pyrite-type germanium dioxide by PET-OMAD-S (machine-learned potential) -> longitudinal speed of sound in a polycrystal 8.322 km/s, transverse speed of sound in a polycrystal 4.763 km/s, elastic Debye temperature 765.8 K [expt.: GeO2 (amorphous): Debye temperature = 309 K (low-temperature limit); GeO2 (rutile, P42/mnm): longitudinal speed of sound = 8.56 km/s (293 K, Hill average of single-crystal elastic constants, ultrasonic pulse), transverse speed of sound = 4.902 km/s (293 K, Hill average of single-crystal elastic constants, ultrasonic pulse)]
CsCl-type LiPd (Pm-3m), +2% biaxial strain parallel to (111) by r²SCAN (remark: without LO-TO splitting) -> highest zone-center phonon 390 cm-1
Cs2TlVSe4 (I-42m), -2.25% uniaxial strain along [110], other dimensions held by HSE06 -> calculated smallest direct gap 2.575 eV
lithium metavanadate (Cm) by PET-OMAD-S (machine-learned potential) (remark: without LO-TO splitting) -> highest zone-center phonon 1001 cm-1
ordered Sn0.5Ge0.25Si0.25 (Pmm2) by AM05 (remark: without LO-TO splitting) -> highest zone-center phonon 339 cm-1
CdMgS3Zn (R3m) by LDA (remark: doubtful: it includes the strain energy of another functional's geometry) -> formation energy -0.99 eV/atom
GeLuTe3 (P-31m) by rev-vdW-DF2 -> formation energy -0.70 eV/atom
CdZn2S2Se (Imm2) by r²SCAN -> lattice constant a 3.948 Å, lattice constant b 12.03 Å, lattice constant c 5.641 Å, density 4.789 g/cm³, mean distance to the nearest neighbour 2.388 Å
Ti6HfSiC4 (P-6m2), on the lattice of Ti6AlSiC4 by HSE06 -> density of states within about 0.4 eV of the Fermi level 0.301 states/eV per atom
ordered Cs0.5Na0.5CdSb (P-3m1) by vdW-DF-cx -> density of states within about 0.2 eV of the Fermi level 0.067 states/eV per atom
lithium thiogallate (I-42d) by HSE06 -> formation energy -1.16 eV/atom
PdSiTi (P63mc) by r²SCAN (remark: doubtful) -> resistivity from phonons at 300 K (in the basal plane) 45.41 μΩ cm, resistivity from phonons at 300 K (along c) 114.1 μΩ cm, electron-phonon coupling constant λ 0.278, electrons' mean free path at 300 K 14.99 nm
BrGeSr (R-3m) by r²SCAN -> density 4.260 g/cm³, mean distance to the nearest neighbour 2.889 Å, lattice constant a 4.279 Å, lattice constant c 35.42 Å, mean distance from the Br site to its 4 nearest neighbours 3.299 Å
Lu2Se7Si2 (C2/m) by WC -> calculated smallest direct gap 1.052 eV
Al2B2La (P-3m1) by PBEsol -> resistivity times mean free path, ρλ (along c) 13.43 10⁻¹⁶ Ω m²
CsRb2As (Fm-3m) by SCAN+rVV10 -> electron effective mass 0.17 m_e
In4Lu3Sc (I4/mmm) by PET-MAD-S 1.6 (machine-learned potential) -> transverse speed of sound in a polycrystal 1.960 km/s, elastic Debye temperature 224.2 K
wurtzite boron phosphide by PET-OMat-S+D3(BJ) (machine-learned potential) -> volume 11.4 Å³/atom [expt.: BP (F-43m): volume = 11.68 Å³/atom (diffraction)]
Al3As2Bi (P3m1) by LDA -> volume 25.0 Å³/atom
Sc3SeTe2 (P-3m1), uniaxial [0001] strain of -4.5% by PBEsol -> calculated band gap 0.00 eV
MnGa2S2O2 (C2) by r²SCAN (remark: not the ground state) -> highest zone-centre vibration of the computed cell 619.2 cm⁻¹, energy of mixing from MnGa2S4 and MnGa2O4 in the I-4 structure 36.41 meV/atom
CaCuO2 (P4/mmm) by WC -> volume 11.6 Å³/atom
Ba2BiO6Os (R-3) by rev-vdW-DF2+SOC (remark: not the ground state; doubtful: the gap is so narrow that the bands may be crossed or inverted) -> calculated band gap 0.03 eV
MgN4NiTh2 (Pmm2), shear strain of +1.5% between the [001] and [100] directions by HSE12s -> energy relative to the unstrained cell 0.179 meV/atom, shear stress 0.266 GPa